Calculated properties

Compound & Symmetry & Case & Theory & Remark & Result & measured \\
\hline
NiPt2Co & #10 & -1.2% biaxial strain in the (001) plane & GGA-PBEsol & - & density of states within about 0.2 eV of the Fermi energy 1.228 states/eV per atom; ⟨vF⟩ 3.028 10⁵ m/s; spin polarization around the Fermi energy -67.00 %; highest spin magnetic moment among all atomic sites 1.905 μB; strain energy 6.171 meV atom⁻¹; mean biaxial stress (tension positive) -6.456 GPa & - \\
SnTlAgClF5 & #1 & - & LAK & doubtful: it includes the strain energy of another functional's geometry & ΔEf -2.24 eV per atom & - \\
Ga2MgSeSTe2 & #1 & - & GGA-PBEsol & - & average ε∞ 7.826; directionally averaged long-wavelength refractive index 2.797 & - \\
Au2AsPSe8 & #5 & - & r²SCAN+D3(BJ) & - & ΔEf 0.00 eV per atom & - \\
Ag3As11 & #8 & -1% biaxial strain in the (001) plane & MACE-MPA-0 (machine-learned potential) & - & wavenumber of the lowest-lying optical phonon at the Brillouin zone centre (negative if imaginary) 38.54 cm-1 & - \\
ordered AuAlS0.5Se1.5 & #5 & - & GGA-PBEsol & - & G_VRH 13.70 GPa; VRH Young's modulus 36.88 GPa; Poisson's ratio (Hill) 0.346; aggregate compressional wave velocity VP 2.961 km/s; shear sound speed (polycrystalline) 1.436 km/s & - \\
ordered Rb0.5Na0.5ZnP & #99 & - & GGA-PBEsol & - & wavenumber of the lowest-lying optical phonon at the Brillouin zone centre (negative if imaginary) 76.76 cm-1 & - \\
AlInCu2OSe3 & #1 & - & GGA-PBEsol & - & ΔEf -0.67 eV per atom & - \\
AlNbPt2 & P4/mmm & - & LDA & - & ΔEf -0.85 eV per atom & - \\
Mg3Nb2O8 & C2/m & -3% uniaxial strain along [001] & HISS & - & computed energy gap 6.95 eV & - \\
SnCuNi2 & #119 & - & GGA-PBEsol & - & computed energy gap 0.00 eV & - \\
NH4At & #44 & +2% biaxial strain in the (001) plane, other dimensions held & N12 & without LO-TO splitting & ω_max(Γ) 3393 cm-1 & - \\
Pb8Si7C & #160 & - & GGA-PBEsol & without LO-TO splitting & ω_max(Γ) 459 cm-1 & - \\
Mg3RbCs2H9 & #166 & -3% uniaxial strain along [11-20], other dimensions held & HSE & without LO-TO splitting & ω_max(Γ) 1300 cm-1 & - \\
RbCsTe & #131 & - & r²SCAN & - & wavenumber of the lowest-lying optical phonon at the Brillouin zone centre (negative if imaginary) 40.40 cm-1; average ε∞ 3.253; directionally averaged long-wavelength refractive index 1.804; extraordinary minus ordinary refractive index 0.000 & - \\
IrIn6 & P4/mmm & - & GGA-PBEsol & without LO-TO splitting & ω_max(Γ) 160 cm-1 & - \\
InRuBa2O6 & #225 & - & HSEsol & not the ground state & harmonic mean of the directional hole effective masses 2.108 m_0; G_VRH 93.03 GPa; VRH Young's modulus 236.3 GPa; elastic modulus C11 304.9 GPa; elastic modulus C12 104.7 GPa; elastic modulus C44 88.58 GPa & - \\
Au5Hf & #189 & - & rev-vdW-DF2 & - & density of states within about 0.2 eV of the Fermi energy 0.536 states/eV per atom & - \\
gamma-KNO3 & - & - & r²SCAN & - & average volume per atom 15.0 A^3/atom & volume = 15.92 Å³/atom (diffraction) \\
GaCo2LiS4 & #121 & - & SCAN+rVV10 & doubtful & harmonic mean of the directional hole effective masses 2.558 m_0 & - \\
GaTa3 & #223 & - & SCAN & - & density of states within about 0.2 eV of the Fermi energy 1.300 states/eV per atom & - \\
ordered Cd0.25Hg0.75BiAs & #156 & - & GGA-PBEsol & - & shear sound speed (polycrystalline) 1.287 km/s; Debye characteristic temperature from elastic data 144.7 K & - \\
CoMoTa2 & #123 & - & r²SCAN & - & ΔEf -0.09 eV per atom & - \\
Cd2Hg2S3Te & Pc & - & HSE & - & computed energy gap 1.11 eV & - \\
AuK5O2S & #123 & - & HSE & without LO-TO splitting & ω_max(Γ) 613 cm-1 & - \\
Ti3Sr4O10 & #139 & +0.5% biaxial strain in the (001) plane & TM & - & average volume per atom 12.8 A^3/atom & - \\
ZnNb6Ta & #200 & - & GGA-PBEsol & - & Poisson's ratio (Hill) 0.356; aggregate compressional wave velocity VP 5.150 km/s; shear sound speed (polycrystalline) 2.437 km/s; Debye characteristic temperature from elastic data 315.6 K & - \\
MoTiW2Te8 & #156 & - & LDA & - & density of states within about 0.4 eV of the Fermi energy 0.266 states/eV per atom & - \\
Cu2Ag4Sc2B & #139 & - & r²SCAN+SOC & - & computed energy gap 0.00 eV & - \\
PtAu5 & C2/m & - & r²SCAN & - & density of states within about 0.2 eV of the Fermi energy 0.307 states/eV per atom & - \\
TiWCoCu & Pmmm & +2% uniaxial strain along [001] & HISS & - & computed energy gap 0.00 eV & - \\
ordered GaAlTe1.5Se1.5 & #8 & - & optB86b-vdW & - & computed Eg (direct) 1.037 eV & - \\